Calculations on CuF3 in P6322 (-3% biaxial strain in the (10-10) plane, other dimensions held) with BLYP+D3(BJ) yield an energy relative to the unstrained cell of 12.50 meV/atom and a mean in-plane stress, positive in tension of -6.337 GPa. With BEEF-vdW, we obtain for Ti4AsN2S in P-6m2, hexagonal an energy of formation of -1.39 eV/atom. With mBEEF, we obtain for Au2Sn in I4/mmm, tetragonal a volume of 19.4 Å³/atom. Calculations on Cd2ScPd2 in C2/m, monoclinic with HSE12 yield a lowest optical phonon at the zone centre (negative if imaginary) of 66.50 cm⁻¹. Calculations on Ni4AuCuSn2 in Amm2, orthorhombic with hybrid DFT (HSE06) yield a volume of 13.8 Å³/atom. Calculations on Mo5PtAl2 in P-4m2 (on the lattice of Mo5CuAl2) with hybrid DFT (HSE06) yield a theoretical band gap of 0.00 eV. With DFT-PBEsol, we obtain for Ta2HfC3 in Immm, orthorhombic (constrained to the Ta2TiC3 lattice) a phonon-limited resistivity at 300 K of 11.5 μΩ cm. With hybrid DFT (HSE06), we obtain for CsRb2P in Fm-3m a density of 3.682 g/cm³, a mean distance to the nearest neighbour of 3.660 Å, a lattice constant a of 8.453 Å and a mean distance from the P site to its 8 nearest neighbours of 3.660 Å. With DFT (LDA), we obtain for ZnAgCu in I4mm a density of states within about 0.2 eV of the Fermi level of 0.248 states/eV per atom. With optB88-vdW, we obtain for Nb3In in Pm-3n (at 12 GPa) a volume of 17.7 Å³/atom. When Nb3In (Pm-3n) at ambient pressure is measured, the volume is 18.64 Å³/atom (diffraction). With SevenNet-l3i5 (machine-learned potential), we obtain for LaLuAg2Cu2Zn6 in Imm2, orthorhombic (biaxially strained by +0.8% in the (010) plane) an energy relative to the unstrained cell of 0.792 meV/atom and a mean in-plane stress, positive in tension of 0.873 GPa. Calculations on BaWF6 in P312, trigonal with DFT-PBEsol yield a lowest optical phonon at the zone centre (negative if imaginary) of 10.49 cm⁻¹. With DFT-PBEsol, we obtain for Zr2TiAuN in P4/mmm, tetragonal a lowest optical phonon at the zone centre (negative if imaginary) of 97.17 cm⁻¹. Calculations on Sr2PtH4 in I4/mmm with DFT-PBEsol yield an elastic Debye temperature of 283.1 K. With DFT-PBEsol, we obtain for Ca2NiCu in Amm2, orthorhombic a Poisson's ratio (Hill average) of 0.283, a longitudinal speed of sound in a polycrystal of 4.389 km/s, a transverse speed of sound in a polycrystal of 2.413 km/s and an elastic Debye temperature of 286.9 K. Calculations on TaCu5 in P-62m, hexagonal with hybrid DFT (HSE06) yield a density of states within about 0.2 eV of the Fermi level of 0.291 states/eV per atom. With optPBE-vdW, we obtain for ScZrN2 in P4/mmm, tetragonal (-1.5% [110] uniaxial strain) (remark: without LO-TO splitting) a top optical phonon of 526 cm-1. Calculations on In2TeSe in Cm, monoclinic (+3% [010] uniaxial strain, lateral dimensions fixed) with HSE06+D3 yield a theoretical smallest direct gap of 1.442 eV, an energy relative to the unstrained cell of 5.198 meV/atom and a uniaxial stress, positive in tension of 1.706 GPa. Calculations on CsNaTe in P-6m2, hexagonal with DFT-PBEsol yield a lowest optical phonon at the zone centre (negative if imaginary) of 47.30 cm⁻¹, a mean electronic relative permittivity of 4.380 and a long-wavelength refractive index (mean over directions) of 2.093. Calculations on Pb2CdS2Se in P-3m1, trigonal (under 2 GPa pressure) with GLLB-SC yield a theoretical smallest direct gap of 1.403 eV. With DFT (r2SCAN), we obtain for RbInSe in Cmcm (-1% uniaxial strain along [010]) a lattice constant a of 4.119 Å, a lattice constant b of 18.18 Å, a lattice constant c of 5.388 Å, a density of 4.598 g/cm³, a mean distance to the nearest neighbour of 2.998 Å and a shortest distance from Rb to its first shell of neighbours of 3.472 Å. With r2SCAN+SOC, we obtain for GePb10C in P3m1, trigonal a volume of 36.3 Å³/atom. Calculations on Cd2PdCuP2 in P-6m2, hexagonal with hybrid DFT (HSE06) yield a theoretical band gap of 0.00 eV. Calculations on TiNbCAs in P63mc, hexagonal with PET-MAD-S 1.6 (machine-learned potential) yield an energy of formation of -0.94 eV/atom.